First-principles data

CuCo2Cr6Se12 (No. 12) by DFT (r2SCAN) → occupation n_3d per Cu atom 9.7, DOS-weighted average of E − EF over occupied Cu 3d states -2.33 eV, occupation n_3d per Co atom 7.5, DOS-weighted average of E − EF over occupied Co 3d states -2.81 eV, occupation n_3d per Cr atom 4.8, DOS-weighted average of E − EF over occupied Cr 3d states -2.27 eV
SrPtAl3 (No. 62) by DFT (r2SCAN) → Re εr at 633 nm wavelength -1.3, imaginary part of the relative permittivity at 633 nm 17
SmPd2As2 (No. 139) by DFT (r2SCAN) (remark: metallic, and in good metals electrons carry most of the heat) → Pugh's ratio B/G 3.42, P-wave velocity VP 4.23 km s⁻¹, transverse acoustic velocity 1.94 km s⁻¹, average sound velocity 2.19 km s⁻¹, Debye temperature 245 K, glass limit of κ_lat 0.64 W m⁻¹ K⁻¹
Sc2Au4Zn3 (C2/m) by DFT (r2SCAN) → Au–Zn nearest-neighbor distance 2.58 Å, Sc–Au nearest-neighbor distance 2.79 Å
CsK3Cd2Pb2 (Pm) by DFT (r2SCAN) → occupation n_6s per Pb atom 1.8, occupied Pb 6s band center relative to the valence band maximum -7.97 eV, occupation n_6p per Pb atom 3.9, occupied Pb 6p band center relative to the valence band maximum -0.97 eV
YMgNi17 (No. 160) by DFT (r2SCAN) → avg. Bader charge (Y) 1.76 e, avg. Bader charge (Mg) 1.64 e, avg. Bader charge (Ni) -0.20 e
Y6TiBi2 (No. 189) by r²SCAN+rVV10 → compression modulus 56 GPa
CaMgAgIn (No. 216) by DFT (r2SCAN) → electronic DOS at the Fermi energy 0.48 per eV per atom
Cs3Fe2Cl9 (No. 194) by r²SCAN+U+rVV10 → average volume per atom 28 Å3/atom; vs experimental value: volume = 28.79 Å³/atom (diffraction)
Mg2Au8In (Immm) by DFT (r2SCAN) → average interband ε₂ between 800 and 2500 nm 59
Rb2MgAt4 (No. 139) by r²SCAN+rVV10 shifted to the HSE06 gap → long-wavelength index of refraction 1.98, high-frequency dielectric constant 3.93, index of refraction at 589 nm 2.08, Δn(λ → ∞) 0.002, birefringence Δn at 589 nm 0.001, Abbe number Vd 12
Lu2Ni2In (No. 65) by DFT (r2SCAN) → C44 48.6 GPa, C55 60.0 GPa, C66 64.4 GPa